Simulation summary

Cd4InGaO6 (#10) | MACE-MPA-0 (machine-learned potential) | E_form -1.17 eV per atom
MgHgTe10 (#12) | optB88-vdW | electronic density of states near the Fermi level (within about 0.4 eV) 0.327 states/eV per atom
B2 YRh (#221), at 4 GPa | PW91 | volume 19.5 A^3/atom; vs experimental value: YRh (Pm-3m) at ambient pressure: volume 19.77 Å³/atom (diffraction)
Mg3ZnO4 (#221) | GGA-PBE | static dielectric constant ε_0 13.8
Mn2PCl (#156) | PET-OMat-S (machine-learned potential) (remark: not the ground state) | E_form -0.18 eV per atom
VWS3Se (#156) | DFT-LDA | total magnetic moment per atom 0.10 μ_B/atom
bcc tungsten | PET-OMat-S (machine-learned potential) | arithmetic mean of the Voigt and Reuss shear moduli 141.7 GPa | Hill-averaged Young's modulus 366.2 GPa | c11 490.4 GPa | c12 194.3 GPa | c44 137.7 GPa | Poisson's ratio (Hill) 0.292; vs experimental value: shear modulus 161 GPa (approximate value), Young's modulus 411 GPa (bcc), C11 523 GPa (single crystal, 293 K), C12 198 GPa (cubic, single crystal, 293 K), C44 151 GPa (bcc, single crystal, 298 K), Poisson's ratio 0.27 (298 K, typical handbook value, wrought metal)
PdNiPb (#129) | GGA-PBEsol | electronic density of states near the Fermi level (within about 0.2 eV) 0.576 states/eV per atom | direction-averaged ω_p 4.371 eV | ab-plane unscreened plasma frequency 4.326 eV | c-axis Drude plasma frequency 4.460 eV | (ρλ)_avg over directions 13.41 10⁻¹⁶ Ω m² | in-plane ρ_0 × λ (⊥ c) 13.69 10⁻¹⁶ Ω m²
TlSe-type KInS2 (I4/mcm), on the lattice of TlInS2 | HSE06@PBE | calculated minimum direct energy gap 3.208 eV
FePdNi2 (R3m), -3% uniaxial strain along [0001], other dimensions held | EAM (force field) | strain energy E_s 9.631 meV/atom | σ_uniaxial (tensile > 0) -8.737 GPa
InGa4Al3N8 (Cm) | GGA-PBE | electron effective mass m* 0.20 m₀
CaCoSO (#63) | GGA-PBE | total magnetic moment per atom 0.67 μ_B/atom
NbSiCSn (#160) | PET-OMat-S (machine-learned potential) (remark: doubtful: it includes the strain energy of another functional's geometry) | E_form 0.51 eV per atom
ScInTiSiO7 (#1), on the lattice of ScInGeSiO7 | DFT-LDA | calculated band-gap energy 3.45 eV
Ga2Ir (P4/mmm) | GGA-PBE | lowest q = 0 optical phonon frequency ν_opt (minus sign if imaginary) 95.43 cm⁻¹
ScTaFe2 (#225), on the lattice of TiTaFe2 | GGA-PBE (remark: doubtful) | electronic density of states near the Fermi level (within about 0.2 eV) 0.253 states/eV per atom
Fe3NiB2 (#42) | GGA-PBEsol | total magnetic moment per atom 0.97 μ_B/atom
Hg2AsBr (R3m) | SevenNet-0 (machine-learned potential) | lowest q = 0 optical phonon frequency ν_opt (minus sign if imaginary) 21.34 cm⁻¹
ZnSnPSb (#24), on the lattice of ZnSnPAs | MACE-MPA-0+D3(BJ) (machine-learned potential) | arithmetic mean of the Voigt and Reuss shear moduli 17.00 GPa | Hill-averaged Young's modulus 48.07 GPa | Poisson's ratio (Hill) 0.414 | v_L (polycrystal) 4.438 km/s | aggregate shear-wave velocity V_S 1.703 km/s | elastic Debye temperature θ_D 199.8 K
Pt2Ga3Sn (R3m) | optB88-vdW | E_form -0.46 eV per atom
KLaTi2O6 (Pmm2), +5.4% shear strain between [001] and [010] | GGA-PBE | electron effective mass m* 0.59 m₀
MgGeO3 (magnesium metagermanate) (#12), +3% biaxial strain in the (001) plane | HSE06@PBE | calculated band-gap energy 4.24 eV; vs experimental value: unstrained MgGeO3 (Pbca): optical gap 5.68 eV (polycrystal, 295 K, diffuse reflectance)
In3Al5N8 (#156) | GGA-PBEsol | electron effective mass m* 0.19 m₀
TaTeSe, nanosheet | DFT-LDA | electronic density of states near the Fermi level (within about 0.2 eV) 0.946 states/eV per atom
CdHg3SeTe3 (P4/mmm) | PBEsol+D3 | electronic density of states near the Fermi level (within about 0.2 eV) 0.507 states/eV per atom
Pb2ZrTiO6 (PZT 50/50) (#107), +0.8% uniaxial strain along [001] | GGA-PBEsol (remark: without LO-TO splitting) | ω_max(Γ) 798 cm⁻¹
rock-salt zirconium nitride (#225), -1.5% biaxial strain in the (001) plane | DFT-LDA (remark: without LO-TO splitting) | ω_max(Γ) 559 cm⁻¹
LaAgZnAs2 (P3m1), +1.8% shear strain between [1-100] and [0001] | GGA-PBE | strain energy E_s 0.066 meV/atom | shearing stress (τ) 0.068 GPa
α-PbO (P4/nmm) | DFT-LDA | volume 19.2 A^3/atom; vs experimental value: volume 19.64 Å³/atom (2 K, diffraction)
MnPtTe2 (Pmma), +2% uniaxial strain along [100], other dimensions held | GGA-PBE | total magnetic moment per atom 0.82 μ_B/atom
cubic perovskite lead hafnate, at 3 GPa | WC | electron effective mass m* 0.26 m₀
IrAl2 (#123), +3% biaxial strain in the (001) plane | DFT-LDA | electronic density of states near the Fermi level (within about 0.2 eV) 0.359 states/eV per atom | mean Fermi velocity ⟨v_F⟩ 7.674 10⁵ m/s